First-principles data

Compound	Symmetry	System	Functional	Calculated band gap E_g [eV]	experimental value
alpha-N	Pa-3	at 3 GPa	r2SCAN+D4	7.37	N2 (Pa-3): optical gap 8.5 eV (film, 6 K, VUV absorption)
Hf1 Mo1 Ti2	Immm, orthorhombic	constrained to the HfTi2Cr lattice	MS0	0.00	-
LaNiC2	Amm2	-	SG4	0.00	band gap 0 eV (a metal, no gap)
Bi1 In2 Se1	R-3m, rhombohedral	constrained to the In2BiTe lattice	DFT-LDA	0.00	-
Al2 As1 In2 P3	R3m, rhombohedral	-	hybrid DFT (HSE06)	1.50	-
Al3 Cu1 Mo4	P3m1, trigonal	constrained to the Ti4CuAl3 lattice	hybrid DFT (HSE06)	0.00	-
N4 Nb1 O4 Ta3	P1, triclinic	-	DFT (r2SCAN)	2.20	-
Au3 Cu3 Hf3 Ti2 Zr1	Cmm2, orthorhombic	-	hybrid DFT (HSE06)	0.00	-
L12 Ni3Fe	-	under uniaxial strain of -2% in the [110] direction	DFT (r2SCAN)	0.00	-
W3MoS5Se3	P3m1	+0.8% uniaxial strain along [11-20]	HSE06+D3(BJ)	0.94	-
Al4 Au1 Zn1	I41/amd, tetragonal	constrained to the NiZnAl4 lattice	r2SCAN+rVV10	0.00	-
Ca3LaAl8	P3m1	-	hybrid DFT (HSE06)	0.00	-